{"formula": "Co3Pd5Ni2", "sg": "P3m1, No. 156", "case": "under an applied pressure of 7.5 GPa", "xc": "DFT (r2SCAN)", "average volume per atom [A^3/atom]": 12.7}
{"formula": "Sr2PbNbO6", "sg": "P4/mmm, No. 123", "xc": "DFT-PBE", "average volume per atom [A^3/atom]": 15.2}
{"formula": "wurtzite GaN", "xc": "DFT (r2SCAN)", "average volume per atom [A^3/atom]": 11.4, "expt.": "volume 11.52 Å³/atom (diffraction)"}
{"formula": "rutile VO2", "sg": "P42/mnm", "case": "-2.4% biaxial strain in the (001) plane", "xc": "DFT-PBE", "average volume per atom [A^3/atom]": 9.7, "expt.": "unstrained VO2 (P42/mnm): volume 9.77 Å³/atom (diffraction)"}
{"formula": "Ba2SrTi3O9", "sg": "Cmmm, No. 65", "case": "-1.5% biaxial strain parallel to (001)", "xc": "rigid-ion Morse (force field)", "average volume per atom [A^3/atom]": 12.4}
{"formula": "Cd4ZnTe5", "sg": "Cm, No. 8", "case": "-1% biaxial strain parallel to (001)", "xc": "MACE-MPA-0 (machine-learned potential)", "average volume per atom [A^3/atom]": 34.9}
{"formula": "Ca2TiZrO6", "sg": "P4/mmm, No. 123", "case": "under an applied pressure of 2 GPa", "xc": "DFT-PBEsol", "average volume per atom [A^3/atom]": 12.4}
{"formula": "NaLiSe", "sg": "F-43m", "case": "-0.75% biaxial strain in the (001) plane", "xc": "DFT-PBE", "average volume per atom [A^3/atom]": 22.6}
{"formula": "GeGaSb3Te7", "sg": "P3m1, No. 156", "xc": "rev-vdW-DF2", "average volume per atom [A^3/atom]": 30.4}
{"formula": "Al2PAs", "sg": "P-4m2, No. 115", "xc": "DFT-PBE", "average volume per atom [A^3/atom]": 22.2}
{"formula": "ScPb2TaO6", "sg": "Pmm2, No. 25", "case": "ε_[001] = -2%, uniaxial", "xc": "MACE-MPA-0 (machine-learned potential)", "average volume per atom [A^3/atom]": 14.1}
{"formula": "Ta3W2Pt5", "sg": "P4/mmm", "xc": "PBE+rVV10L", "average volume per atom [A^3/atom]": 16.0}
{"formula": "WSe3", "sg": "P4/nmm, No. 129", "xc": "DFT-PBE", "average volume per atom [A^3/atom]": 34.8}
{"formula": "La2Fe2Zn3Pb", "sg": "Cmcm, No. 63", "xc": "DFT-PBE", "average volume per atom [A^3/atom]": 21.4}
{"formula": "BaCu3O4", "sg": "Cmmm, No. 65", "case": "+1% biaxial strain parallel to (001)", "xc": "DFT (LDA)", "average volume per atom [A^3/atom]": 14.3, "expt.": "unstrained BaCu3O4 (Cmmm): volume 14.80 Å³/atom (diffraction)"}
{"formula": "AgHgAsS3", "sg": "Cc", "case": "+1.6% biaxial strain in the (010) plane", "xc": "DFT (r2SCAN)", "average volume per atom [A^3/atom]": 23.1, "expt.": "unstrained AgHgAsS3 (Cc): volume 21.86 Å³/atom (diffraction)"}
{"formula": "Li6CS", "sg": "P-6m2, No. 187", "case": "-1.5% biaxial strain parallel to (0001)", "xc": "PET-OMat-S (machine-learned potential)", "average volume per atom [A^3/atom]": 11.9}
{"formula": "MgSnSi2O7", "sg": "C2, No. 5", "xc": "MACE-MPA-0 (machine-learned potential)", "average volume per atom [A^3/atom]": 11.6}
{"formula": "cubic BaTiO3", "sg": "Pm-3m", "case": "at 6 GPa", "xc": "DFT (LDA)", "average volume per atom [A^3/atom]": 12.0, "expt.": "BaTiO3 (Pm-3m) at ambient pressure: volume 12.87 Å³/atom (diffraction)"}
{"formula": "sulvanite Cu3TaS4", "xc": "DFT-PBE", "average volume per atom [A^3/atom]": 21.4}
{"formula": "rutile ZnF2", "case": "+0.8% biaxial strain parallel to (001)", "xc": "PET-OMAD-S (machine-learned potential)", "average volume per atom [A^3/atom]": 11.7, "expt.": "unstrained ZnF2 (P42/mnm): volume 11.56 Å³/atom (diffraction)"}
{"formula": "KOs2S6", "sg": "Fd-3m, No. 227", "case": "under an applied pressure of 8 GPa", "xc": "DFT-PBE", "average volume per atom [A^3/atom]": 20.8}
{"formula": "CdZn3S2Se2", "sg": "Cmm2, No. 35", "case": "+0.8% biaxial strain parallel to (100)", "xc": "DFT-PBEsol", "average volume per atom [A^3/atom]": 22.3}
{"formula": "Cs2CuBiBr6", "sg": "Fm-3m", "xc": "MACE-MPA-0 (machine-learned potential)", "average volume per atom [A^3/atom]": 35.4}
{"formula": "Li3AsO4", "sg": "Pmn21", "case": "+0.5% biaxial strain in the (001) plane", "xc": "PET-OMAD-S (machine-learned potential)", "average volume per atom [A^3/atom]": 10.6}
{"formula": "Ga4P", "sg": "P-43m, No. 215", "xc": "rev-vdW-DF2", "average volume per atom [A^3/atom]": 20.7}
{"formula": "Sn2GeSiO8", "sg": "Cmmm, No. 65", "case": "ε_[010] = -2%, uniaxial", "xc": "rigid-ion Morse (force field)", "average volume per atom [A^3/atom]": 10.2}
{"formula": "Sn2PbSi5", "sg": "Cmm2", "xc": "DFT-PBEsol", "average volume per atom [A^3/atom]": 25.4}
{"formula": "Sm2PrMn2Sn2", "sg": "Cmcm", "xc": "DFT-PBE", "average volume per atom [A^3/atom]": 25.7}
{"formula": "ZrTiO4", "sg": "I-4m2", "xc": "AM05", "average volume per atom [A^3/atom]": 12.8}
{"formula": "Cu2NiAl", "sg": "Fm-3m, No. 225", "xc": "DFT-PBEsol", "average volume per atom [A^3/atom]": 11.7}
{"formula": "NaKO", "sg": "F-43m", "xc": "DFT-PBEsol", "average volume per atom [A^3/atom]": 18.0}